Simulation summary

tetragonal Pd1 Ti1 in P4/mmm; r2SCAN; Ti 3d contribution to N(E_F) in states per eV per Ti atom: 1.17; Pd 4d contribution to N(E_F) in states per eV per Pd atom: 0.25
ZrCuSiAs-type LaZnAsO in P4/nmm; HSE06; computed minimum direct energy gap: 1.31 eV; computed band gap in the presence of spin-orbit coupling: 1.19 eV; computed spin-orbit-corrected direct band-gap energy: 1.19 eV; vs lab value: band gap 1.5 eV (tetragonal ZrCuSiAs-type, quoted from earlier work)